Calculated properties

silver lanthanum molybdate (space group I-4) (+1.5% biaxial strain in the (001) plane) was studied in DFT-PBEsol, where its mean atomic volume equals 14 Å³/atom.
Cu3Hf2Rh (space group P4mm) was studied in PET-OMat-S (machine-learned potential), where its mean atomic volume equals 15 Å³/atom.
TaGe2 (space group Fddd) was studied in optB88-vdW, where its mean atomic volume equals 17 Å³/atom. Experiment gives TaGe2 (P6222) a volume of 15.79 Å³/atom (diffraction).
aluminum monoxycarbide (space group I-42d) was studied in DFT-PBEsol, where its mean atomic volume equals 11 Å³/atom.
Within PET-OMat-S (machine-learned potential), PbZrO3 (space group P21/m) is found to have a mean atomic volume of 14 Å³/atom. Experimentally, PbZrO3 (Pbam) has a volume of 14.27 Å³/atom (100 K, diffraction).
AuLa2LiO2Te2 (space group P-4m2) (+0.75% biaxial strain in the (001) plane) was studied in DFT-HSE06, where its mean atomic volume equals 22 Å³/atom.
gamma-molybdenum monocarbide (space group P-6m2) was studied in DFT-r2SCAN, where its mean atomic volume equals 10 Å³/atom.
In3N2PY6 (space group C2/m) was studied in r2SCAN+SOC, where its mean atomic volume equals 23 Å³/atom.
Within vdW-DF2, AlSSeTl (space group Pm) is found to have a mean atomic volume of 30 Å³/atom.
B19 nitinol was studied in DFT-HSE06, where its mean atomic volume equals 13 Å³/atom. Measurements on TiNi (P21/m) find a volume of 13.68 Å³/atom (diffraction).
GaNSr (space group P4/nmm) was studied in MACE-MPA-0 (machine-learned potential), where its mean atomic volume equals 19 Å³/atom.
Within DFT-r2SCAN, InGaAl2N4 (space group P-42m) (+2% biaxial strain in the (001) plane) is found to have a mean atomic volume of 12 Å³/atom.
Within SG4, AsCd2P2Pb2Sb (space group C2) is found to have a mean atomic volume of 29 Å³/atom.
Within DFT-r2SCAN, Ba2F5 (space group Ibam) is found to have a mean atomic volume of 17 Å³/atom.
MoSnTi6 (space group Pm-3) was studied in r2SCAN+SOC, where its mean atomic volume equals 17 Å³/atom.
Within PET-OMat-S (machine-learned potential), ScSnZn2 (space group P4/mmm) is found to have a mean atomic volume of 19 Å³/atom.
Within DFT (LDA), MgNi2Si2Y (space group P-3m1) is found to have a mean atomic volume of 15 Å³/atom.
Within vdW-DF2, AlGa3P2Sb2 (space group R3m) (+2.4% uniaxial strain along [11-20]) is found to have a mean atomic volume of 28 Å³/atom.
GaInMgO4 (space group Imma) was studied in DFT (LDA), where its mean atomic volume equals 11 Å³/atom.
BeBrCl3Cu2 (space group Cm) (-2.4% biaxial strain in the (010) plane) was studied in DFT-HSE06, where its mean atomic volume equals 21 Å³/atom.
Within DFT-PBEsol, CuIn2AsSe2 (space group I-4m2) is found to have a mean atomic volume of 25 Å³/atom.
Cd3MgSeTe3 (space group Pm) was studied in MACE-MPA-0 (machine-learned potential), where its mean atomic volume equals 34 Å³/atom.
Within r2SCAN+SOC, Al3Mo (space group P4/mmm) is found to have a mean atomic volume of 16 Å³/atom. In experiments on Al3Mo (Cm), the volume is 15.11 Å³/atom (diffraction).
Within DFT-HSE06, Au5Hf (space group P-62m) is found to have a mean atomic volume of 18 Å³/atom.